Simulation summary

DFT (r2SCAN) gives hexagonal AuLaGe (P63mc) (at a pressure of 2 GPa) a theoretical E_gap of 0.00 eV.
hybrid DFT (HSE06) gives half-Heusler niobium iron antimonide (at a pressure of 6 GPa) a theoretical E_gap of 1.23 eV. In experiments on NbFeSb (F-43m) at ambient pressure, the band gap is 0.41 eV (room-temperature FTIR reflectance).
DFT (PBE) predicts that TaW2 (P-3m1) has a theoretical E_gap of 0.00 eV.
DFT (PBE) gives trigonal silver aluminium sulfide (P3m1) (-0.75% [0001] uniaxial strain) a theoretical E_gap of 1.79 eV. In experiments on unstrained AgAlS2 (I-42d), the band gap is 3.19 eV (single crystal, 300 K, thermoreflectance).